Calculations on SrTiIrGa (F-43m) with PBEsol yield a harmonic average of the effective mass of holes over crystal directions of 0.395 m0, an isotropic shear modulus μ (Hill approximation) of 14.37 GPa, a Young's modulus E in the Hill approximation of 41.43 GPa, a C11 of 164.2 GPa and a C12 of 94.34 GPa. With rVV10, we obtain for YFCl2 (P63/mmc) (remark: without LO-TO splitting) a highest Γ-point phonon frequency of 385 1/cm. With LDA+U, we obtain for Cu2InAlO4 (C2/m) (remark: doubtful) a harmonic average of the effective mass of holes over crystal directions of 2.496 m0. With HSE06, we obtain for ZrZnCu4 (F-43m) (on the lattice of ZrAuCu4) a calculated VBM–CBM gap of 0.00 eV. With HSE06, we obtain for ZrTiV₁₀ (C2/m, monoclinic) a mean density of states in a window of roughly ±0.4 eV centred on EF of 1.190 states/eV per atom. Calculations on BiPO4 (Cmcm) with r2SCAN+D3(BJ) yield a calculated VBM–CBM gap of 4.38 eV. Experiment gives BiPO4 (P21/c) a band gap of 3.87 eV (powder, diffuse reflectance). With PBEsol, we obtain for Mg₃Zn₂Se₂Te₃ (R3m, rhombohedral) a lowest q = 0 optical phonon frequency ν_opt (minus sign if imaginary) of 25.79 1/cm. With optB88-vdW, we obtain for Sr₂PdPtAs₂ (Pc, monoclinic) (remark: doubtful: it includes the strain energy of another functional's geometry) an E_f of -1.02 eV/atom. With LDA, we obtain for Cs2YbCl4 (I4/mmm) (+1.5% biaxial strain in the (001) plane) an average volume per atom of 32.9 Å3/atom. Calculations on In₄AlAs₃Sb₂ (R3m, rhombohedral) (+1.5% biaxial strain in the (0001) plane, other dimensions held) with r2SCAN yield an average nearest-neighbour interatomic distance of 2.677 Å, a shortest bond length from As to its first coordination sphere of 2.650 Å and a distance from As to its farthest first-shell neighbor of 2.703 Å. Calculations on CaSb₂HfO₆ (R3, rhombohedral) with r2SCAN (remark: doubtful) yield a static k value of 8.5. With SG4, we obtain for K₆O₂S (P3̄1m, trigonal) a lowest q = 0 optical phonon frequency ν_opt (minus sign if imaginary) of 41.98 1/cm. Calculations on In₂Al₃P₄Sb (R3m, rhombohedral) (-1% biaxial strain in the (11-20) plane) with PET-OMat-S (machine-learned potential) yield an E_strain of 1.982 meV/atom and an average in-plane normal stress (+ tensile, − compressive) of -1.294 GPa. With PBEsol, we obtain for Hf₂Nb₂C₃N (Pmmm, orthorhombic) an average volume per atom of 11.5 Å3/atom. With PBEsol, we obtain for Zr4Ta4ZnAu3 (I4mm) a lowest q = 0 optical phonon frequency ν_opt (minus sign if imaginary) of 55.98 1/cm. Calculations on silica (P2₁/c, monoclinic) with r2SCAN yield a static k value of 3.9. In experiments on SiO2 (amorphous, vitreous silica), the static permittivity is 4.